Calculated properties

Compound & Symmetry & Theory & Result & lab value \\
\hline
rock-salt silver(I) bromide & Fm$\bar{3}$m, cubic & LAK & heat of formation -0.61 eV per atom & formation enthalpy -23.78 kcal/mol (298.15 K) \\
C15 HoIr$_2$ & - & vdW-DF-cx & a 7.480 Å & a = 7.49 Å (diffraction) \\